Simulation summary

Task: estimate the r2SCAN+D3(BJ)-ATM result for Cd3MgZn2O6 (P31m) (-1% uniaxial strain along [11-20]).
Answer: energy relative to the unstrained cell 0.332 meV/atom and uniaxial stress, positive in tension -0.756 GPa

Q: What does TPSS give for tetragonal TiWPtAl (P4mm, No. 99)?
A: The volume is 15 Å³/atom.

Task: estimate the PET-OMAD-S (machine-learned potential) result for orthorhombic VNbTi₂Si₄ (Pmmm, No. 47) (pressure: 2.5 GPa).
Answer: volume 14 Å³/atom

Task: estimate the LDA (VWN)+U result for monoclinic NaCrO₂ (C2/m, No. 12).
Answer: net moment 0.0 μB/atom

Q: What does AM05 give for SbTe3 (R3m)?
A: The density of states within about 0.2 eV of the Fermi level is 0.639 states/eV per atom and the mean Fermi velocity is 7.737 10⁵ m/s.

Q: What does PET-OMat-S (machine-learned potential) give for Zn8S5Se3 (P3m1) (remark: without LO-TO splitting)?
A: The top optical phonon is 320 cm-1.

Q: What does WC give for hexagonal TaAl₅ (P6₃22, No. 182)?
A: The volume is 16 Å³/atom.

Q: What does PBEsol give for rhombohedral ordered Sc₀.₅In₀.₅N (R3̄m, No. 166) (biaxial ε∥ = +0.8%, (0001) plane)?
A: The lowest optical phonon at the zone centre (negative if imaginary) is 130.4 cm⁻¹, the mean electronic relative permittivity is 9.207, the long-wavelength refractive index (mean over directions) is 3.034 and the birefringence (extraordinary less ordinary index) is -0.103.

Task: estimate the r2SCAN result for hexagonal InGaO₃ (P6₃/mmc, No. 194) (biaxial ε∥ = -0.8%, (0001) plane).
Answer: mean electron mass 0.23 m_e

Task: estimate the rev-vdW-DF2 result for hexagonal SbBN₂ (P6̄m2, No. 187).
Answer: volume 12 Å³/atom

Task: estimate the r2SCAN result for orthorhombic Ta₆NbC₇ (Immm, No. 71) ((010) plane strained biaxially by +2%, remaining dimensions unchanged).
Answer: density of states within about 0.4 eV of the Fermi level 0.324 states/eV per atom and mean in-plane stress, positive in tension 15.69 GPa

Q: What does r2SCAN give for trigonal ordered SnMoS₃.₅Se₀.₅ (P3m1, No. 156) (remark: doubtful: it includes the strain energy of another functional's geometry)?
A: The energy of formation is -0.4 eV/atom.

Task: estimate the PET-OMat-S (machine-learned potential) result for Na4AgCl5 (Immm) (-1% uniaxial strain along [010]).
Answer: volume 23 Å³/atom

Task: estimate the PBE result for tetragonal CoAuZn₂ (P4/mmm, No. 123).
Answer: density of states within about 0.2 eV of the Fermi level 0.432 states/eV per atom, mean Fermi velocity 4.561 10⁵ m/s, spin polarisation near the Fermi level 17.89 % and largest spin moment on one atom 0.247 μB

Task: estimate the r2SCAN+rVV10 result for NaCl-type ScP.
Answer: calculated band gap 0.0 eV
Experimentally, ScP (Fm-3m) has a band gap of 1.1 eV (p to d gap).

Q: What does PBE+D3(BJ) give for trigonal Sn₃ReS₆Se₂ (P3m1, No. 156)?
A: The volume is 21 Å³/atom.

Q: What does AM05 give for CuIn2 (Fm-3m) (on the lattice of AuIn2) (remark: without LO-TO splitting)?
A: The top optical phonon is 124 cm-1.

Q: What does PBE give for tetragonal IrCoNiSi₆ (I4mm, No. 107) (biaxial ε∥ = +3%, (001) plane)?
A: The volume is 14 Å³/atom.

Task: estimate the LDA result for RbNb2O6 (Fd-3m) (on the lattice of RbW2O6).
Answer: mean distance to the nearest neighbour 2.074 Å and mean distance from the Nb site to its 6 nearest neighbours 1.941 Å

Q: What does GW (G0W0@PBE) give for cubic Na₃Sb (Fm3̄m, No. 225)?
A: The calculated band gap is 1.1 eV.
As measured, Na3Sb (hexagonal, Na3As type, P63/mmc) has a band gap of 1.1 eV (n-type).

Q: What does LDA give for monoclinic BiSb (P2₁/m, No. 11)?
A: The shear modulus (Hill average) is 23.02 GPa and the Young's modulus (Hill average) is 58.51 GPa.

Q: What does GLLB-SC give for GaAl2N2P (P21)?
A: The calculated smallest direct gap is 4.207 eV.

Task: estimate the r2SCAN result for monoclinic Sr₂Pd₂In (C2/c, No. 15) (biaxial ε∥ = +1.5%, (100) plane).
Answer: lattice constant a 10.34 Å, lattice constant b 6.146 Å, lattice constant c 8.492 Å, density 6.382 g/cm³, mean distance to the nearest neighbour 2.941 Å and shortest distance from In to its first shell of neighbours 2.774 Å
When Sr2Pd2In (C2/c) is measured, a = 10.487, b = 6.035, c = 8.306 Å (Crystal structure determination, on the paper's own axes).

Task: estimate the PBEsol result for Cu2GeTe3 (Imm2) (+1% biaxial strain in the (100) plane).
Answer: longest distance from Ge to its first shell of neighbours 2.707 Å and strain normal to the (100) plane -0.951 %